Computed values

Formula	Space group	System	Theory	Remark	Result	lab value
ordered Zr3Ga0.5Al0.5	P-6m2	neutral v_Zr center (site 2 of 2), 24-atom cell	HSE06	-	density of states within about 0.4 eV of the Fermi level 0.674 states/eV per atom	-
ordered Pb2CdTe0.5Se2.5	C2	-	r²SCAN	-	energy of mixing from Pb2CdSe3 and Pb2CdTe3 in the Immm structure 7.370 meV/atom	-
SrTiVO5	C2/c	neutral Ti-on-V antisite, 32-atom cell, from the pure elements	SOGGA	doubtful: it includes the strain energy of another functional's geometry	formation energy -2.1 eV	-
Ta5NbN3	R3	Sb_Ta center (site 3 of 3), 1 in 20	PET-MAD-S 1.6 (machine-learned potential)	-	substitution energy 2.8 eV	-
Cu2HfTe3	C2/m	-	MACE-MPA-0 (machine-learned potential)	-	volume 26 Å³/atom	volume = 24.42 Å³/atom (diffraction)
ordered Zr0.6Ti0.4N(010) surface	Immm	4.4 Å film	HSE12s	doubtful: it includes the strain energy of another functional's geometry	surface energy 1.5 J/m2	-
KSnH	P21/m	-	HLE16	-	calculated smallest direct gap 0.964 eV	-
MnCo5Ga4	P4/mmm	(110) surface, 8.0 Å film	HSE06	-	net magnetic moment 1.2 μB/atom	-
β-tungsten monoboride	-	Ti_W center, 1 in 14	HSE06	-	substitution energy -2.3 eV	-
ordered Ba0.5Sr0.5SnO2	Pmm2	-	MS0	doubtful	mean electron effective mass 0.80 m_e	-
W2MoVS8	Imm2	As substituting for S (site 3 of 4), 1 in 16	r²SCAN+D3(BJ)	-	density of states within about 0.4 eV of the Fermi level 0.414 states/eV per atom	-
chalcopyrite zinc germanium arsenide	-	Si_Zn center, 1 in 16	HSE06	-	calculated widest gap near the Fermi level 0.693 eV	undoped ZnGeAs2 (chalcopyrite, I-42d): band gap = 1.15 eV (at Γ)
Fe3AlSi2	P4/mmm	-	PBEsol	without LO-TO splitting	highest zone-center phonon frequency 431 cm-1	-
ordered InP0.5As0.25Sb0.25	Cm	S_As center (site 2 of 2), 1 in 4	r²SCAN	-	calculated gap between filled and empty levels 0.000 eV	-
LaCuRhGe2	I-4m2	(100) surface, 4.2 Å film	HSE03	-	calculated band gap 0.0 eV	-
ordered Ta0.5Nb0.5C	P-1	-	HSE03	-	density of states within about 0.4 eV of the Fermi level 0.298 states/eV per atom	-
Ti5Si3N	P63/mcm	-	TM	-	density of states within about 0.4 eV of the Fermi level 0.533 states/eV per atom	-
Hf6MoAl(100) surface	I4/mmm	4.5 Å film	r²SCAN	-	surface energy 1.8 J/m2	-
V2MnRu3	P4/mmm	(101) surface, 8.5 Å film	r²SCAN	not the ground state	surface energy 2.8 J/m2	-
RhZn2Ga	P63/mmc	-	PET-OMat-S (machine-learned potential)	-	bulk modulus 110 GPa	-
AgCuSb	P4/nmm	(100) surface, 12.5 Å film	HISS	-	calculated band gap 0.0 eV	-
TaSn3S4Se4	P2/m	neutral Se vacancy (next to 3 Sn), 24-atom cell	HISS	-	density of states within about 0.4 eV of the Fermi level 0.202 states/eV per atom	-
Bi3AsTe3(010) surface	P21/m	6.5 Å film	r²SCAN	doubtful: it includes the strain energy of another functional's geometry	surface energy 0.4 J/m2	-
SiBiTe3	-	neutral Te_Bi center in a sheet, 30-atom cell	HISS	-	ionization energy 4.5 eV	-
TiNb(110) surface	I4/mmm	11.4 Å film	PET-OMAD-S (machine-learned potential)	-	surface energy 2.0 J/m2	-
LiInPb2O6	R3	Hg_In center, 1 in 4	DD-RSH-CAM	-	net spin moment of the cell 1 μB; largest spin moment on one atom 0.205 μB	-
CaY2Cu6	P6/mmm	neutral Cu_i center, 27-atom cell, from the pure elements	HSE06	doubtful: it includes the strain energy of another functional's geometry	formation energy 0.7 eV	-
CaIn2Bi	P4/mmm	neutral Ca_i center, 32-atom cell	vdW-DF-C09	-	density of states within about 0.4 eV of the Fermi level 0.422 states/eV per atom	-
1T-silicon ditelluride	P-3m1	Mn_Si center, 1 in 9	LDA	doubtful	density of states within about 0.4 eV of the Fermi level 0.404 states/eV per atom; net spin moment of the cell 2.443 μB	-
ordered Rb0.5Na0.5MgP	P4mm	-	r²SCAN+D3(BJ)	-	static dielectric constant 12	-
ZnC4H4O4	C2	neutral O vacancy (site 2 of 2), 52-atom cell, from the pure elements	LDA	doubtful: it includes the strain energy of another functional's geometry	formation energy 5.0 eV	-
Nb3Au2(110) surface	I4/mmm	9.5 Å film	r²SCAN+SOC	-	work function 4.7 eV	-